GW (G0W0 from PBEsol) run on Sc2YAlN4 (Cm) finished: computed VBM–CBM gap = 1.40 eV
rSCAN run on wurtzite InP (P63mc) finished: atomic volume = 25.7 A^3/atom; vs observed: InP (F-43m): volume = 25.03 Å³/atom (diffraction)
HSE06 hybrid DFT run on Zr3SiO8 (Amm2), on the lattice of Zr3TiO8 finished: computed VBM–CBM gap = 4.77 eV
AM05 run on FeNiSb (F-43m) (remark: not the ground state) finished: DOS near EF (about ±0.2 eV) = 1.870 states/eV per atom, Fermi-surface average of vF = 1.695 10⁵ m/s, spin polarisation in the vicinity of the Fermi level = -78.79 %, largest on-site spin moment = 2.869 Bohr magnetons
DFT (PBEsol) run on NbTaP2 (Imm2), +1% uniaxial strain along [100], other dimensions held (remark: doubtful: the k-mesh, or the interpolation on it, may be too coarse; without LO-TO splitting) finished: highest-frequency Γ mode without LO–TO splitting = 396 cm^-1
DFT-LDA run on AlInO3 (R32), +2.25% uniaxial strain along [1-100] finished: atomic volume = 10.5 A^3/atom
DFT (PBE) run on IrVNbHfO8 (Pmmm) finished: magnetization M = 0.10 μB/atom
r2SCAN meta-GGA run on ZnPbSe2 (R-3m) (remark: doubtful: it includes the strain energy of another functional's geometry) finished: E_form = -0.56 eV/atom
SevenNet-0 (machine-learned potential) run on NiCoHf3Si3 (Amm2), +1.6% biaxial strain in the (001) plane finished: strain energy = 3.573 meV per atom, half-trace of the in-plane stress tensor (compression negative) = 2.313 GPa
rigid-ion Morse (force field) run on Sn3Sr2BaO9 (P4/mmm), -3% biaxial strain in the (001) plane finished: strain energy = 26.69 meV per atom, half-trace of the in-plane stress tensor (compression negative) = -11.11 GPa
DFT (PBE) run on InCu (R-3m) finished: atomic volume = 18.5 A^3/atom
r2SCAN meta-GGA run on Nb3TaP4 (Pm), +0.5% uniaxial strain along [001] finished: computed VBM–CBM gap = 0.00 eV